First-principles data

When BaNb5O8 (P4/m, no. 83) is calculated with r2SCAN, with independent particles, the imaginary part of the film's refractive index at 365 nm is 1.11 and the film RI at 365 nm is 2.29.
When PmHg2Te (Cmcm, no. 63) is calculated with isotropic Eliashberg theory in r2SCAN, the superconducting Tc within the isotropic approximation to Eliashberg theory is 1.9 K.
We ran HSE06 on Mg2GaSbN4 (Pmn21) and found that its κph at 300 K along the most thermally conductive direction, from the BTE at the HSE06 level is 76.89 W/(m·K).
When SrAu5Zn (I-4m2, no. 119) is calculated with r²SCAN, the root mean square Fermi velocity is 7.35 10⁵ m/s, the a-axis plasma frequency is 5.04 eV, the ωp,b is 5.04 eV and the ωp,c is 4.18 eV.
When MgCdTe2 (R3m, no. 160) is calculated with r2SCAN+rVV10, the calculated density is 4.79 g/cm3, the decomposition energy (negative if stable) is 2 meV per atom and the cohesive energy (E_coh) is 2.81 eV/atom.
When tin ditelluride (I-42d, no. 122) is calculated with HSE06+D3, the magnetic moment is 0.00 μB per atom.
When LaPdSn (Pnma) is calculated with r²SCAN, the cell volume per atom is 24.6 Å^3/atom.
When Gd2Co7-type Pr2Ni7 is calculated with r²SCAN, the cell volume per atom is 14.6 Å^3/atom.
We ran r²SCAN on a (20-1)-oriented Ti5Ru surface (C2/m, no. 12) and found that its E_vac − EF is 3.51 eV.
As measured, BaAl2O4 (P6322) has a volume of 14.88 Å³/atom (diffraction). We ran r²SCAN on barium aluminate (P6_3, no. 173) and found that its cell volume per atom is 14.9 Å^3/atom.
We ran r2SCAN+D4 on GeTeS (P2_1/c, no. 14) and found that its formation energy is -0.22 eV/atom.
We ran HSE06, on the structure from r2SCANh, of the electrons alone, at long wavelengths on calcium metagermanate wollastonite and found that its refractive index from the HSE06 hybrid functional is 1.679 and its optical birefringence from the HSE06 hybrid functional is 0.025.
When Mg2In6Sn (P-1, no. 2) is calculated with anisotropic Eliashberg theory in r2SCAN, the anisotropic Migdal–Eliashberg critical temperature Tc calculated with r²SCAN is 3.7 K.
We ran DD-r2SCANH with spin-orbit coupling on Mg2CdZnS4 (I-42m) and found that its calculated bandgap energy is 4.29 eV.
We ran r2SCAN+rVV10 on AgCd2InSe4 (I-42m, no. 121) and found that its cell volume per atom is 28.0 Å^3/atom.
When ZnBe2Te3 (Cc, no. 9) is calculated with HSE06, the κph at 300 K along the most thermally conductive direction, from the BTE at the HSE06 level is 18.97 W/(m·K).
When CaScPd2 (P4/mmm) is calculated with phonons alone in PBEsol, at 300 K, the 300 K mean free path of conduction electrons is 13.2 nm.
We ran HSE06 on CaGeTe2 (P4/mmm, no. 123) and found that its calculated min. direct gap is 1.07 eV and its calculated density is 5.15 g/cm3.
When Ti6TlBi (Amm2, no. 38) is calculated with r²SCAN, the formation energy is -0.11 eV/atom.
When MgZn3Te4 (I-42m) (temperature: 300, mass of: Mg, mass: 65.4) is calculated with Boltzmann equation in r2SCAN, with Mg's mass set to 65.4, the Tr(κph)/3 at T = 300 K from the phonon Boltzmann equation at the r2SCAN level, with one atomic species assigned a different mass is 11.74 W/(m·K), the maximum directional κL at 300 K from the r2SCAN phonon Boltzmann transport equation with one element's mass modified is 11.91 W/(m·K), the lattice thermal conductivity along the least conductive direction at 300 K (BTE, r2SCAN, one element's atomic mass modified) is 11.41 W/(m·K), the r2SCAN-BTE phonon thermal conductivity anisotropy factor (highest/lowest direction) at 300 K after changing the atomic mass of one element is 1.04, the isotopically pure average lattice thermal conductivity at 300 K (r2SCAN, BTE, one element's mass changed) is 12.05 W/(m·K) and the mean relative phonon linewidth at 300 K (BTE, r2SCAN, one element's mass changed) is 1.03 %.
When Rb3Ga2As2 (Immm, no. 71) is calculated with vdW-DF-cx, the magnetic moment is 0.00 μB per atom.
When In4Sb3P (Pmm2) is calculated with r2SCAN+rVV10, the shear modulus is 24 GPa and the Young modulus is 63 GPa.
We ran r2SCAN+rVV10 on Ir7Pt (R-3m) and found that its magnetic moment is 0.00 μB per atom.
When LaMgSi2 (I41/amd) is calculated with r2SCAN+rVV10, from the Fermi surface, the mean free-carrier plasma frequency ωpl is 3.06 eV.
When LaRuSi3 (I4mm, no. 107) is calculated with r²SCAN, the calculated density is 5.95 g/cm3, the decomposition energy (negative if stable) is 5 meV per atom, the cohesive energy (E_coh) is 5.57 eV/atom and the total DOS at the Fermi energy is 0.37 per eV per atom.
We ran r²SCAN on Sr5TaN5 (Pbcm) and found that its cell volume per atom is 19.1 Å^3/atom.
We ran isotropic Eliashberg theory in r2SCAN on Y3C2 (P-3m1, no. 164) and found that its superconducting critical temperature Tc (isotropic Migdal–Eliashberg, r2SCAN, with any spin–orbit coupling correction) is 0.0 K.
We ran r²SCAN on Zr5ZnSb3 (P6_3/mcm, no. 193) and found that its calculated density is 7.80 g/cm3, its decomposition energy (negative if stable) is -65 meV per atom, its cohesive energy (E_coh) is 4.99 eV/atom and its total DOS at the Fermi energy is 0.42 per eV per atom.
When CsLiZnS2 (I-4m2, no. 119) (temperature: 300, grain: 50) is calculated with GGA-PBEsol, the lattice thermal conductivity along the most conductive direction at 300 K from the Boltzmann transport equation with PBEsol is 2.88 W/(m·K), the κl,avg (300 K, isotopically pure, BTE, PBEsol) is 2.45 W/(m·K), the relative contribution of four-phonon processes to the scattering of heat-carrying modes at 300 K, from the Boltzmann transport equation with the PBEsol functional is 17.0 %, the Λ50 (PBEsol phonon BTE, 300 K) is 14.7 nm, the a-axis lattice thermal conductivity at 300 K (BTE, PBEsol) is 2.88 W/(m·K) and the κL along b at 300 K (BTE, PBEsol) is 2.88 W/(m·K).
We ran r2SCAN+rVV10 on a (107)-oriented BaSc2O2 surface (I4/mmm, no. 139) and found that its E_vac − EF is 2.82 eV.
When Cd3Hf2O7 (Cmc2_1, no. 36) (temperature: 300, mass of: Hf, mass: 91.2) is calculated with Boltzmann equation in r2SCAN, with Hf's mass set to 91.2, the coherence fraction κC/(κP + κC) at 300 K from r2SCAN BTE calculations with one element's mass modified is 20.64 %, the 4-phonon to total scattering rate ratio τ_4ph⁻¹/τ_tot⁻¹ for heat-carrying modes with one element's mass rescaled (phonon BTE, r2SCAN, 300 K) is 21.8 %, the phonon MFP at 50% κL accumulation at 300 K from the r2SCAN BTE with the atomic mass of one element modified is 24.1 nm, the κL along a at 300 K (BTE, r2SCAN, one element's mass modified) is 2.42 W/(m·K), the κL along b at 300 K (r2SCAN, phonon BTE, modified mass for one element) is 2.74 W/(m·K) and the c-axis lattice thermal conductivity at 300 K from the Boltzmann transport equation in r2SCAN with the atomic mass of one element altered is 2.75 W/(m·K).
When Hg2TeO4 (P21/c) is calculated with r2SCAN+rVV10, the formation energy is -0.79 eV/atom.